VRuGe (P-6m2) by HSE12s → calculated energy band gap 0.00 eV
Sr2CaMgO4 (I-4m2) by LDA → calculated energy band gap 3.43 eV
Ba4PO (P2/m) by HSE03+SOC → calculated energy band gap 0.00 eV
Ag3AuSn (Cm) by r²SCAN-L → calculated energy band gap 0.00 eV
Hf2ZrRh (P4/mmm) by PBEsol+DMFT → calculated energy band gap 0.00 eV
Y3PtNi2 (P4/mmm) by optPBE-vdW → calculated energy band gap 0.00 eV
Ca2LaSe3 (Immm) by r2SCAN → calculated energy band gap 0.00 eV
Cu2SiS3 (Cmc21), -3% biaxial strain in the (001) plane, other dimensions held by r2SCAN → calculated energy band gap 1.45 eV; vs measured: unstrained Cu2SiS3 (Cc): band gap = 2.56 eV (powder)
ZrTi2Nb6 (Fmmm) by HSE06 → calculated energy band gap 0.00 eV
Sr6Se3TeS2 (C2/m), constrained to the Ba6Se3TeS2 lattice by HSE06 → calculated energy band gap 3.12 eV
Cd5ZnTeS3Se2 (Cm) by HSE06 → calculated energy band gap 1.10 eV
Y2Ni2Cu (Immm) by HSE06 → calculated energy band gap 0.00 eV